Computed values

Within DFT-PBEsol, Cu4 S1 Sc4 Se7 in Imm2 is found to have a hole effective mass (harmonic mean over directions) of 1.099 m0.
Ba4 I5 Sb1 in Immm was studied in PET-OMAD-S (machine-learned potential), where its lowest q = 0 optical phonon frequency ν_opt (minus sign if imaginary) equals 19.31 cm^-1.
Within v2-sregTM, Hf4ZrMn5 in P4/mmm (spins alternating (110) planes) is found to have a calculated bandgap energy of 0.0 eV.
C₈H₁₂ in C2/c (at 2 GPa) was studied in HSE06+D3(BJ), where its volume per atom equals 7 A^3/atom. Experiment gives C8H12 (C2/c) at ambient pressure a volume of 7.89 Å³/atom (133 K, diffraction).